Relaxed structures from a DFT study of Na on Bi's site in SrBi2Ta2O9 (Cmc21)

They can include metastable forms and reference structures, such as a clean host or a free molecule. Learned potentials proposed many of the starting structures, and made any amorphous part.

A periodic cell (Bi35NaO162Sr18Ta36, charge +3, atomic moments summing to 0.9 μB), relaxed in r2SCAN with forces of up to 0.12 eV/Å left:
252
Lattice="12.5713 8.3291 0 12.5713 -8.3291 0 0 0 -16.6749" pbc="T T T"
O 4.753 2.946 -16.669
Bi 7.732 4.606 -16.409
Bi 7.506 -1.236 -16.282
Bi 17.558 -1.211 -16.301
Na 4.571 0.584 -16.311
Bi 20.103 1.496 -16.303
Bi 17.588 4.262 -16.32
O 14.686 -2.682 -15.556
O 10.434 -2.715 -15.519
O 2.183 0.081 -15.533
O 23.008 0.065 -15.539
O 10.464 2.843 -15.548
O 14.666 2.846 -15.533
O 10.866 -5.489 -15.422
O 14.368 -5.484 -15.404
O 10.853 0.039 -15.396
O 14.272 0.049 -15.402
O 10.9 5.598 -15.423
O 14.254 5.602 -15.402
O 18.859 -2.734 -15.224
O 6.291 -2.782 -15.111
O 18.855 0.058 -15.117
O 18.817 2.807 -15.123
O 6.274 -0.059 -14.988
O 8.634 4.562 -14.261
O 16.529 -1.049 -14.165
O 21.196 1.747 -14.153
O 12.559 -7.174 -14.142
O 12.581 -1.656 -14.109
O 12.549 3.912 -14.086
O 16.519 4.487 -14.126
Ta 10.481 -6.941 -14.021
Sr 12.538 -4.185 -13.961
Ta 10.5 -1.396 -14.006
Ta 14.67 -1.386 -14.011
O 8.642 -1.018 -13.988
Ta 2.148 1.387 -13.995
Sr 12.579 1.389 -14.002
Ta 10.495 4.156 -14.026
Ta 14.681 4.163 -14.015
Sr 12.577 6.948 -13.965
O 3.958 1.76 -13.924
Bi 7.517 -4.361 -13.572
Bi 5.084 -1.561 -13.573
Bi 20.073 -1.582 -13.503
Bi 7.612 1.042 -13.486
Bi 17.588 1.217 -13.531
Bi 17.454 -4.398 -13.334
O 14.696 -2.885 -12.774
O 10.424 2.683 -12.761
O 14.665 2.677 -12.753
O 10.497 -2.878 -12.734
O 2.069 -0.104 -12.74
O 23.037 -0.083 -12.75
O 10.86 -5.616 -12.619
O 14.224 -5.623 -12.621
O 10.921 -0.069 -12.628
O 14.28 -0.075 -12.621
O 10.834 5.484 -12.637
O 14.282 5.479 -12.62
O 6.315 2.654 -12.393
O 18.831 2.672 -12.353
O 6.321 -2.88 -12.338
O 18.785 -2.876 -12.315
O 6.28 -0.134 -12.263
O 18.854 -0.097 -12.335
O 16.505 -4.532 -11.405
O 21.17 -1.773 -11.367
O 8.638 0.937 -11.404
O 8.596 -4.544 -11.312
O 12.596 -3.92 -11.297
O 3.95 -1.778 -11.261
O 16.523 1.01 -11.327
O 12.557 1.622 -11.307
O 12.542 7.143 -11.303
Sr 12.562 -6.99 -11.21
Ta 10.429 -4.199 -11.231
Ta 14.589 -4.187 -11.224
Sr 12.567 -1.4 -11.196
Ta 10.493 1.36 -11.243
Ta 14.676 1.368 -11.234
Sr 12.563 4.154 -11.213
Ta 10.462 6.915 -11.238
Ta 14.681 6.908 -11.234
Bi 17.584 -1.228 -10.751
Bi 20.106 1.547 -10.776
Bi 7.546 4.32 -10.75
Bi 17.587 4.348 -10.776
Bi 7.562 -1.286 -10.729
Bi 5.065 1.466 -10.749
O 10.445 -2.718 -9.961
O 14.706 -2.703 -9.975
O 2.083 0.065 -9.965
O 23.013 0.065 -9.966
O 10.425 2.834 -9.976
O 14.679 2.845 -9.97
O 10.883 -5.509 -9.854
O 10.838 5.587 -9.852
O 14.298 -5.507 -9.837
O 10.854 0.038 -9.845
O 14.271 0.044 -9.844
O 14.251 5.59 -9.843
O 18.837 -2.701 -9.56
O 18.876 0.075 -9.57
O 18.825 2.84 -9.568
O 6.3 2.852 -9.584
O 6.297 -2.72 -9.548
O 6.292 0.058 -9.546
O 3.965 1.722 -8.566
O 21.188 1.778 -8.576
O 8.606 4.53 -8.56
O 16.517 4.536 -8.562
O 12.568 -7.18 -8.515
O 12.57 -1.653 -8.535
Ta 10.474 -1.392 -8.454
Ta 14.677 -1.388 -8.457
O 8.62 -1.026 -8.521
O 16.525 -1.017 -8.543
Ta 2.116 1.373 -8.455
Ta 23.033 1.389 -8.46
O 12.553 3.906 -8.535
Ta 10.465 4.157 -8.46
Ta 14.669 4.173 -8.466
Sr 12.562 -4.18 -8.415
Sr 12.57 1.385 -8.438
Sr 12.559 6.94 -8.445
Bi 7.537 -4.354 -8.005
Bi 17.638 -4.369 -7.985
Bi 5.015 -1.575 -7.988
Bi 20.132 -1.576 -8.026
Bi 7.563 1.186 -7.963
Bi 17.613 1.246 -8.049
O 10.454 -2.865 -7.173
O 14.681 -2.868 -7.179
O 2.123 -0.093 -7.181
O 23.005 -0.085 -7.184
O 10.452 2.679 -7.185
O 14.688 2.683 -7.191
O 10.849 -5.616 -7.067
O 14.303 -5.617 -7.061
O 10.887 -0.068 -7.07
O 14.269 -0.073 -7.066
O 10.855 5.486 -7.075
O 14.265 5.484 -7.07
O 6.303 -2.863 -6.775
O 18.87 -2.87 -6.819
O 6.283 -0.129 -6.794
O 18.888 -0.072 -6.831
O 6.328 2.68 -6.772
O 18.827 2.689 -6.801
O 8.598 -4.568 -5.778
O 3.947 -1.792 -5.777
O 8.626 0.975 -5.788
O 16.525 0.975 -5.787
O 12.566 7.174 -5.773
Sr 12.565 -6.959 -5.662
O 16.536 -4.511 -5.668
Ta 10.45 -4.194 -5.683
Ta 14.67 -4.196 -5.679
O 12.548 -3.948 -5.736
O 21.198 -1.813 -5.749
Sr 12.578 -1.421 -5.672
Ta 10.472 1.35 -5.682
Ta 14.664 1.369 -5.695
O 12.588 1.606 -5.746
Sr 12.569 4.136 -5.67
Ta 10.484 6.914 -5.682
Ta 14.668 6.908 -5.684
Bi 17.575 -1.121 -5.357
Bi 7.514 -1.27 -5.299
Bi 7.614 4.343 -5.288
Bi 20.12 1.58 -5.232
Bi 17.575 4.324 -5.224
Bi 5.038 1.574 -5.141
O 10.407 -2.722 -4.385
O 14.624 -2.728 -4.392
O 2.074 0.048 -4.389
O 23.051 0.058 -4.394
O 10.472 2.83 -4.411
O 14.698 2.831 -4.408
O 10.85 -5.52 -4.29
O 14.251 -5.522 -4.288
O 10.884 0.025 -4.296
O 14.29 0.024 -4.287
O 10.914 5.59 -4.303
O 14.263 5.585 -4.296
O 18.856 -2.655 -4.114
O 6.306 -2.722 -4.015
O 6.302 0.059 -4.036
O 18.862 0.065 -4.042
O 18.815 2.84 -4.013
O 6.283 2.96 -3.964
O 3.95 1.761 -3.073
O 8.654 4.599 -3.076
O 16.556 -1.156 -3.01
O 21.176 1.734 -3.022
O 12.587 3.901 -2.966
O 16.521 4.525 -3.024
O 12.564 -7.157 -2.91
Sr 12.546 -4.187 -2.936
O 12.536 -1.656 -2.944
Ta 10.523 -1.402 -2.898
Ta 14.701 -1.381 -2.912
O 8.638 -0.912 -2.938
Ta 2.123 1.388 -2.908
Sr 12.58 1.388 -2.887
Ta 23.029 1.394 -2.901
Ta 10.476 4.169 -2.915
Ta 14.666 4.157 -2.912
Sr 12.588 6.957 -2.909
Bi 17.589 -3.976 -2.843
Bi 20.127 -1.478 -2.567
Bi 7.484 -4.368 -2.462
Bi 5.008 -1.639 -2.448
Bi 7.612 0.943 -2.423
Bi 17.607 1.191 -2.417
O 10.424 -2.865 -1.606
O 14.692 -2.871 -1.632
O 2.135 -0.072 -1.608
O 22.989 -0.089 -1.626
O 10.43 2.69 -1.632
O 14.695 2.69 -1.625
O 10.829 -5.589 -1.494
O 14.349 -5.6 -1.483
O 10.884 -0.055 -1.517
O 14.292 -0.072 -1.52
O 10.896 5.489 -1.518
O 14.285 5.501 -1.51
O 18.924 -2.924 -1.444
O 18.886 -0.131 -1.25
O 6.252 -2.944 -1.241
O 6.269 -0.206 -1.235
O 18.824 2.636 -1.234
O 5.744 2.765 -0.871
O 16.635 -4.214 -0.265
O 8.527 -4.545 -0.151
O 12.57 -3.913 -0.181
O 21.206 -1.851 -0.223
O 3.967 -1.741 -0.192
O 8.618 0.93 -0.23
O 16.528 0.98 -0.213
O 12.572 1.591 -0.203
O 12.561 7.202 -0.199
Sr 12.573 -6.955 -0.105
Ta 10.335 -4.196 -0.115
Ta 14.449 -4.141 -0.126
Sr 12.547 -1.346 -0.092
Ta 10.461 1.361 -0.129
Ta 14.672 1.365 -0.121
Sr 12.583 4.115 -0.111
Ta 10.556 6.928 -0.128
Ta 14.687 6.899 -0.121

A periodic cell (Bi15NaO72Sr8Ta16, charge +1, atomic moments summing to 0.8 μB), relaxed in r2SCAN with forces of up to 0.15 eV/Å left:
112
Lattice="0 0 -11.1166 0 11.1055 -5.5583 12.5713 -2.7764 0" pbc="T T T"
O 10.41 8.41 -15.515
O 1.709 8.384 -15.4
O 6.285 8.635 -15.234
O 0.013 6.706 -14.122
O 3.952 7.416 -14.096
Ta 10.473 4.193 -13.986
O 8.626 4.606 -13.989
Ta 2.083 6.965 -14.001
Sr 12.568 6.972 -13.998
Bi 4.997 3.953 -13.562
Bi 7.597 6.786 -13.557
Bi 4.986 9.518 -13.42
O 10.487 2.702 -12.732
O 2.071 5.494 -12.733
O 10.401 8.222 -12.738
O 1.674 2.715 -12.61
O 10.941 5.494 -12.608
O 1.669 8.277 -12.612
O 6.368 2.784 -12.424
O 6.283 5.505 -12.37
O 6.279 8.203 -12.342
O 3.943 3.827 -11.465
O 8.638 0.979 -11.408
Na 4.698 1.487 -11.35
O 8.629 6.413 -11.376
O 3.938 9.351 -11.395
O 12.568 1.609 -11.26
Sr 0.009 1.387 -11.169
Ta 10.477 1.367 -11.219
Ta 2.132 4.149 -11.228
Sr 0.008 6.904 -11.185
Ta 10.494 6.917 -11.223
O 12.539 7.178 -11.237
Ta 2.077 9.705 -11.224
Bi 7.622 -1.525 -11.133
Bi 7.545 4.361 -10.997
Bi 5.033 7.008 -10.762
O 10.405 8.392 -9.967
O 2.175 0.082 -9.926
O 10.43 2.843 -9.946
O 2.135 5.622 -9.946
O 10.846 0.051 -9.832
O 1.782 2.816 -9.817
O 10.841 5.59 -9.821
O 1.708 8.368 -9.841
O 6.23 1.31 -9.601
O 6.169 2.646 -9.633
O 6.264 5.496 -9.638
O 6.288 8.333 -9.569
O 12.518 -1.617 -8.526
O 8.593 -0.939 -8.534
O 12.567 3.911 -8.514
O 8.616 4.53 -8.46
O 3.959 7.31 -8.521
Ta 10.438 -1.371 -8.44
Ta 2.127 1.414 -8.411
Sr 12.565 1.381 -8.449
Ta 10.462 4.163 -8.438
Ta 2.103 6.955 -8.438
Sr 0.003 9.71 -8.41
O 3.914 1.76 -8.16
Bi 7.554 6.575 -8.043
Bi 5.015 9.503 -8.008
Bi 4.956 3.872 -7.861
Bi 7.804 1.169 -7.745
O 1.995 -0.093 -7.156
O 10.442 2.664 -7.168
O 2.099 5.468 -7.171
O 10.521 8.241 -7.18
O 1.69 8.282 -7.061
O 10.845 -0.053 -7.035
O 1.603 2.747 -7.038
O 10.873 5.487 -7.04
O 6.344 -0.099 -6.761
O 6.232 5.427 -6.768
O 6.35 8.216 -6.81
O 6.373 2.672 -6.745
O 3.943 3.768 -5.847
O 8.607 6.657 -5.83
O 3.939 9.315 -5.833
Sr 12.563 -1.409 -5.656
O 8.639 0.988 -5.687
O 12.562 1.662 -5.683
Ta 2.084 4.152 -5.668
Ta 10.47 6.929 -5.669
Ta 2.105 9.722 -5.656
O 0.009 9.963 -5.701
Ta 10.531 1.39 -5.623
Sr 0.008 6.966 -5.643
Bi 5.095 1.488 -5.234
Bi 7.499 4.345 -5.198
Bi 5.003 7.183 -5.172
Bi 7.572 -1.28 -5.094
O 2.154 0.059 -4.382
O 10.428 2.867 -4.377
O 2.168 5.628 -4.391
O 10.885 0.045 -4.258
O 1.721 2.83 -4.275
O 10.836 5.609 -4.274
O 6.28 2.883 -4.063
O 6.252 0.022 -3.973
O 6.312 5.752 -4.009
O 0.012 1.122 -3.003
Ta 10.501 -1.387 -2.878
O 8.626 -1.09 -2.932
Ta 2.104 1.404 -2.887
O 3.962 1.777 -2.902
Sr 0.014 4.181 -2.829
Bi 7.538 1.231 -2.306
O 2.107 -0.063 -1.6
O 10.899 -0.071 -1.495
O 6.3 -0.192 -1.173

A periodic cell (Bi15NaO72Sr8Ta16, charge +1, atomic moments summing to 0.9 μB), relaxed in r2SCAN with forces of up to 0.20 eV/Å left:
112
Lattice="0 0 -11.1166 0 11.1055 -5.5583 12.5713 -2.7764 0" pbc="T T T"
O 10.409 8.449 -15.586
O 1.678 8.385 -15.399
O 6.419 8.427 -15.15
O 12.56 3.935 -14.087
O 3.954 7.358 -14.095
Ta 10.479 4.191 -13.982
O 8.618 4.531 -14.033
Ta 2.098 6.966 -14.015
Sr 0.007 9.742 -13.978
Bi 5.029 3.989 -13.476
Bi 7.597 6.709 -13.463
Bi 4.991 9.495 -13.42
O 10.456 2.666 -12.777
O 10.429 8.212 -12.779
O 2.082 5.496 -12.732
O 1.711 2.733 -12.61
O 10.884 5.497 -12.595
O 1.684 8.279 -12.626
O 6.385 2.752 -12.348
O 6.262 5.48 -12.262
O 6.276 8.181 -12.326
O 8.637 0.948 -11.443
O 3.959 3.885 -11.367
O 3.943 9.361 -11.437
O 12.563 1.638 -11.274
O 8.619 6.587 -11.308
O 0.013 9.972 -11.287
Sr 0.019 1.401 -11.184
Ta 10.458 1.365 -11.23
Ta 2.12 4.171 -11.224
Sr 0.009 6.929 -11.21
Ta 10.452 6.934 -11.216
Ta 2.067 9.72 -11.235
Bi 7.939 -1.664 -10.761
O 6.166 -0.158 -10.843
Bi 5.079 6.966 -10.838
Na 4.82 1.798 -10.708
Bi 7.506 4.149 -10.691
O 10.382 2.883 -9.992
O 10.473 8.439 -9.992
O 2.14 0.08 -9.949
O 2.13 5.637 -9.932
O 10.855 0.081 -9.829
O 1.751 2.823 -9.832
O 10.879 5.616 -9.827
O 1.722 8.382 -9.843
O 6.244 8.364 -9.584
O 6.245 5.573 -9.546
O 6.44 2.819 -9.362
O 8.59 -1.063 -8.736
O 12.499 -1.613 -8.541
O 12.567 3.901 -8.537
Ta 10.464 4.174 -8.461
O 8.629 4.589 -8.481
Ta 10.498 -1.378 -8.436
Ta 2.187 1.418 -8.444
O 3.988 1.745 -8.39
Sr 0.004 4.149 -8.432
Ta 2.048 6.951 -8.427
Sr 12.569 6.967 -8.437
O 3.926 7.383 -8.435
Bi 5.112 3.923 -8.025
Bi 7.561 6.716 -8.008
Bi 4.901 9.325 -8.011
Bi 7.629 1.319 -7.759
O 2.052 -0.072 -7.19
O 10.423 2.666 -7.225
O 2.103 5.479 -7.16
O 10.486 8.225 -7.228
O 1.677 2.734 -7.063
O 1.617 8.287 -7.069
O 10.774 -0.073 -7.042
O 10.882 5.475 -7.041
O 6.286 -0.091 -6.826
O 6.292 5.477 -6.758
O 6.327 8.274 -6.799
O 6.376 2.731 -6.655
O 12.524 1.632 -5.761
O 8.609 6.706 -5.788
O 3.89 9.216 -5.84
Sr 12.568 -1.384 -5.653
O 8.599 1.088 -5.745
O 3.954 3.74 -5.685
Ta 2.139 4.135 -5.665
Ta 10.506 6.918 -5.686
O 12.563 7.209 -5.72
Ta 2.093 9.713 -5.667
Ta 10.509 1.414 -5.645
Sr 0.005 6.93 -5.622
Bi 7.537 4.35 -5.176
Bi 5.082 7.115 -5.178
Bi 7.529 -1.208 -5.05
Bi 5.015 1.579 -5.107
O 2.157 0.077 -4.4
O 10.44 2.899 -4.418
O 2.096 5.621 -4.391
O 10.847 0.078 -4.268
O 1.657 2.831 -4.29
O 10.84 5.628 -4.266
O 6.356 2.859 -3.96
O 6.29 5.642 -3.957
O 6.284 0.117 -3.875
O 8.624 -1.04 -2.975
O 0.02 1.15 -2.987
O 3.936 1.834 -3.031
Ta 10.482 -1.371 -2.886
Ta 2.089 1.412 -2.888
Sr 0.011 4.185 -2.846
Bi 7.604 1.409 -2.425
O 2.114 -0.075 -1.625
O 10.91 -0.078 -1.493
O 5.949 0.162 -1.014

A periodic cell (Bi15NaO72Sr8Ta16, charge +1, atomic moments summing to 0.9 μB), relaxed in r2SCAN with forces of up to 0.50 eV/Å left:
112
Lattice="0 0 -11.1166 0 11.1055 -5.5583 12.5713 -2.7764 0" pbc="T T T"
O 10.43 8.407 -15.488
O 1.74 8.387 -15.396
O 6.326 8.385 -15.113
O 12.551 3.94 -14.126
O 8.628 4.516 -14.131
O 3.966 7.271 -14.096
Ta 10.492 4.16 -14.02
Sr 12.552 6.871 -14
Ta 2.129 6.958 -14.012
Bi 7.517 6.883 -13.655
Bi 5.093 9.62 -13.637
Bi 5.046 3.955 -13.472
O 10.472 2.687 -12.731
O 2.018 5.479 -12.745
O 10.476 8.242 -12.743
O 1.732 2.721 -12.618
O 10.874 5.477 -12.627
O 1.706 8.27 -12.618
O 6.322 5.556 -12.367
O 6.328 8.296 -12.377
O 6.368 2.756 -12.33
O 3.979 3.941 -11.438
Sr 12.558 -1.379 -11.285
O 8.617 0.995 -11.321
Na 4.803 1.183 -11.256
O 12.557 1.563 -11.256
Ta 2.152 4.157 -11.251
O 8.652 6.475 -11.285
O 12.559 7.163 -11.298
O 3.977 9.335 -11.284
Ta 10.475 1.38 -11.219
Sr 0.023 6.901 -11.21
Ta 10.545 6.926 -11.231
Ta 2.152 9.69 -11.236
Bi 7.477 -1.14 -10.857
Bi 7.635 4.55 -10.911
Bi 5.054 7.114 -10.812
O 2.244 0.104 -9.973
O 2.095 5.626 -9.968
O 10.485 8.381 -9.959
O 10.47 2.845 -9.945
O 10.844 0.011 -9.831
O 1.828 2.814 -9.819
O 10.902 5.584 -9.849
O 1.711 8.381 -9.847
O 6.282 5.563 -9.572
O 6.335 8.376 -9.579
O 6.261 0.002 -9.502
O 4.705 2.069 -9.142
O 0.036 1.086 -8.575
O 3.978 7.27 -8.572
Ta 1.912 1.348 -8.483
Sr 0.016 4.212 -8.474
O 8.649 4.585 -8.496
O 0.03 6.71 -8.514
Ta 2.114 6.96 -8.468
Ta 10.392 -1.363 -8.439
O 8.591 -0.965 -8.361
Ta 10.478 4.2 -8.446
Sr 0.031 9.736 -8.428
O 4.049 1.488 -8.131
Bi 7.547 1.158 -7.987
Bi 7.605 6.79 -7.969
Bi 5.074 9.534 -8.04
Bi 4.987 4.213 -7.775
O 2.081 -0.099 -7.181
O 10.513 2.693 -7.192
O 2.128 5.468 -7.203
O 10.525 8.268 -7.175
O 10.977 -0.079 -7.086
O 1.736 2.707 -7.08
O 10.922 5.52 -7.063
O 1.738 8.286 -7.059
O 6.314 2.765 -6.853
O 6.324 8.258 -6.786
O 6.254 -0.03 -6.749
O 6.274 5.562 -6.735
O 8.654 0.98 -5.902
O 3.979 3.908 -5.815
O 8.647 6.593 -5.837
O 3.991 9.365 -5.773
Ta 10.494 1.368 -5.709
Ta 2.075 4.171 -5.676
O 0.035 4.401 -5.748
Sr 0.017 6.947 -5.664
Ta 10.492 6.946 -5.675
Ta 2.147 9.704 -5.679
O 0.031 9.982 -5.685
Sr 0.027 1.366 -5.606
Bi 7.571 -1.231 -5.184
Bi 5.103 1.547 -5.236
Bi 5.049 7.127 -5.208
Bi 7.61 4.323 -5.137
O 2.124 0.071 -4.404
O 10.449 2.811 -4.41
O 2.106 5.633 -4.408
O 10.874 0.037 -4.314
O 1.763 2.828 -4.295
O 10.845 5.59 -4.305
O 6.274 0.066 -4.024
O 6.379 2.829 -4.04
O 6.327 5.679 -4.025
O 8.627 -1.093 -3.038
O 0.03 1.173 -2.973
Ta 10.47 -1.366 -2.906
Ta 2.143 1.399 -2.898
O 3.992 1.761 -2.94
Sr 0.012 4.168 -2.866
Bi 7.514 1.313 -2.371
O 2.131 -0.074 -1.622
O 10.85 -0.045 -1.52
O 6.29 -0.122 -1.297

A periodic cell (Bi15NaO72Sr8Ta16, charge +4), relaxed in HSE06 with forces of up to 0.10 eV/Å left:
112
Lattice="0 0 -11.1166 0 11.1055 -5.5583 12.5713 -2.7764 0" pbc="T T T"
O 10.549 8.349 -15.509
O 6.146 8.887 -15.172
O 0.054 6.665 -14.12
Sr 12.529 6.944 -14.061
O 3.924 7.703 -14.112
Ta 10.489 4.156 -14.012
O 8.665 4.601 -14.049
Ta 2.024 6.979 -14.021
Bi 5.11 3.997 -13.364
Bi 7.675 6.698 -13.401
Bi 5.093 9.481 -13.353
O 10.466 2.672 -12.76
O 2.177 5.515 -12.758
O 10.347 8.206 -12.756
O 10.969 5.488 -12.687
O 1.621 8.277 -12.656
O 6.298 8.169 -12.332
O 6.69 2.97 -12.197
O 6.319 5.503 -12.182
O 3.918 9.436 -11.594
O 3.975 3.777 -11.403
O 0.044 4.342 -11.358
O 8.725 0.823 -11.345
Sr 0.018 1.339 -11.289
Ta 2.159 4.133 -11.264
O 8.68 6.153 -11.321
O 12.541 7.215 -11.296
Ta 2.003 9.728 -11.274
Ta 10.591 1.316 -11.25
Sr 0.045 6.864 -11.243
Ta 10.516 6.872 -11.245
Bi 7.748 -1.376 -10.958
Na 5.066 1.638 -10.841
Bi 7.319 4.414 -10.625
Bi 4.959 7.18 -10.605
O 1.962 0.035 -10.008
O 10.572 2.749 -9.991
O 2.104 5.587 -9.963
O 10.371 8.313 -9.973
O 10.943 -0.036 -9.895
O 1.801 2.777 -9.878
O 10.987 5.557 -9.915
O 1.736 8.35 -9.921
O 6.172 5.724 -9.483
O 6.236 8.498 -9.523
O 6.406 3.012 -9.439
O 4.594 0.081 -9.025
O 8.67 4.465 -9.006
O 8.606 -1.021 -8.76
Ta 10.399 -1.388 -8.479
O 0.006 1.161 -8.484
Ta 1.933 1.349 -8.487
O 12.535 3.906 -8.54
Ta 10.541 4.139 -8.536
Sr 0.034 4.152 -8.463
Ta 2.108 6.948 -8.467
O 3.93 7.36 -8.534
Sr -0.001 9.718 -8.465
O 4.016 1.202 -8.444
Bi 5.156 4.022 -7.896
Bi 7.547 6.849 -7.837
Bi 5.046 9.661 -7.836
Bi 7.601 1.282 -7.728
O 1.951 -0.12 -7.226
O 10.411 2.704 -7.232
O 2.093 5.485 -7.189
O 10.711 5.483 -7.152
O 10.504 8.268 -7.191
O 10.819 -0.072 -7.128
O 1.855 2.717 -7.13
O 1.642 8.265 -7.135
O 6.318 -0.18 -6.798
O 6.353 5.423 -6.796
O 6.357 2.676 -6.685
O 6.328 8.281 -6.742
O 8.623 1.067 -5.855
O 3.877 9.27 -5.869
O 12.548 1.584 -5.797
O 8.6 6.743 -5.79
O 12.538 7.109 -5.844
Sr 0.006 1.425 -5.686
Ta 10.53 1.39 -5.702
O 3.997 3.833 -5.723
Sr 12.558 4.139 -5.716
Ta 2.19 4.169 -5.681
Ta 10.488 6.908 -5.698
Ta 2.035 9.692 -5.717
Bi 7.561 -1.184 -4.991
Bi 5.058 1.608 -5.015
Bi 7.501 4.414 -5.037
Bi 4.956 7.325 -5.028
O 10.804 0.003 -4.366
O 2.152 0.051 -4.437
O 10.486 2.818 -4.405
O 10.853 5.541 -4.358
O 2.193 5.638 -4.403
O 1.651 8.347 -4.361
O 1.727 2.814 -4.344
O 6.331 0.157 -3.91
O 6.299 2.96 -3.924
O 6.34 5.84 -3.89
O 0 1.136 -3.067
O 3.968 1.773 -2.953
Ta 10.513 -1.405 -2.925
O 8.636 -1.023 -2.908
Ta 2.112 1.405 -2.92
Sr 0.025 4.137 -2.926
Bi 7.677 1.218 -2.182
O 2.076 -0.078 -1.666
O 10.94 -0.072 -1.586
O 1.711 2.725 -1.561
O 6.36 -0.082 -1.031

A periodic cell (Bi15NaO72Sr8Ta16, charge +3, net moment 1 μB), relaxed in HSE06 with forces of up to 0.53 eV/Å left:
112
Lattice="0 0 -11.1166 0 11.1055 -5.5583 12.5713 -2.7764 0" pbc="T T T"
O 10.458 8.377 -15.48
O 1.743 8.363 -15.396
O 6.279 8.354 -15.113
O 8.682 4.578 -14.207
O 3.967 7.148 -14.118
Ta 10.5 4.178 -14.004
O 0.019 6.707 -14.047
Ta 2.109 6.958 -13.982
Sr 0.031 9.729 -13.985
Bi 7.589 6.837 -13.606
Bi 5.131 9.568 -13.536
O 10.456 2.717 -12.696
O 2.123 5.482 -12.704
O 10.452 8.284 -12.701
O 1.789 2.751 -12.607
O 10.863 5.518 -12.634
O 1.749 8.301 -12.612
O 6.394 5.394 -12.549
O 6.379 8.234 -12.345
O 5.671 2.769 -11.908
O 8.607 0.967 -11.252
O 4.071 4.123 -11.334
O 0.031 4.417 -11.277
O 8.645 6.497 -11.33
O 12.525 7.176 -11.289
Sr 0.025 1.359 -11.196
Ta 10.41 1.372 -11.212
Ta 1.894 4.191 -11.22
Sr 12.558 4.209 -11.216
Ta 10.575 6.967 -11.215
O 3.969 9.379 -11.202
Ta 2.156 9.708 -11.208
O 4.746 3.007 -11.044
Bi 7.768 4.661 -10.791
Bi 7.545 -1.2 -10.658
Na 4.582 0.603 -10.689
Bi 5.009 7.166 -10.68
O 2.197 0.067 -9.932
O 10.916 0.052 -9.864
O 1.808 2.824 -9.859
O 10.51 2.83 -9.937
O 2.089 5.624 -9.949
O 10.887 5.597 -9.858
O 1.673 8.378 -9.855
O 10.423 8.398 -9.908
O 6.344 5.678 -9.65
O 6.289 8.454 -9.555
O 6.293 -0.075 -9.389
O 8.669 4.578 -8.653
O 3.939 7.319 -8.619
O 8.695 -0.946 -8.488
O 0.006 1.15 -8.541
O 0.011 6.712 -8.515
Ta 2.085 6.965 -8.451
Ta 10.558 -1.371 -8.444
Ta 2.179 1.405 -8.41
O 3.971 1.742 -8.357
Sr 0.003 4.18 -8.408
Ta 10.517 4.181 -8.44
Sr 0.029 9.738 -8.421
Bi 7.616 1.053 -7.908
Bi 7.511 6.734 -7.897
Bi 5.017 9.526 -7.936
Bi 4.923 3.91 -7.698
O 10.48 2.731 -7.154
O 2.123 5.503 -7.171
O 2.064 -0.063 -7.128
O 10.936 -0.026 -7.07
O 1.693 2.751 -7.071
O 10.889 5.527 -7.076
O 1.729 8.296 -7.07
O 10.481 8.286 -7.136
O 6.317 2.646 -6.77
O 6.285 5.418 -6.76
O 6.233 8.18 -6.795
O 6.352 -0.178 -6.708
O 8.663 0.981 -5.832
O 3.949 3.854 -5.798
O 8.648 6.511 -5.752
O 3.958 9.36 -5.762
Sr 0.047 1.38 -5.66
Ta 10.488 1.365 -5.67
Ta 2.025 4.174 -5.658
O 0.033 4.423 -5.749
Ta 10.481 6.922 -5.652
Ta 2.074 9.709 -5.653
O 0.038 9.96 -5.715
Sr 0.007 6.948 -5.642
Bi 7.559 -1.313 -5.214
Bi 7.62 4.315 -5.202
Bi 4.967 7.192 -5.235
Bi 5.099 1.514 -5.079
O 2.024 0.054 -4.356
O 10.509 2.807 -4.369
O 2.082 5.597 -4.368
O 10.904 0.037 -4.304
O 1.72 2.821 -4.288
O 10.924 5.59 -4.303
O 6.298 5.663 -4.074
O 6.389 0.098 -4.008
O 6.254 2.979 -3.942
O 3.966 1.672 -3.062
O 12.555 -1.59 -2.915
Ta 10.566 -1.372 -2.859
O 8.684 -0.865 -2.898
Ta 2.154 1.404 -2.887
Sr 12.563 1.415 -2.908
Bi 5.048 4.401 -2.795
Bi 7.636 0.934 -2.395
O 2.121 -0.041 -1.582
O 10.91 0.002 -1.491
O 6.315 -0.195 -1.215
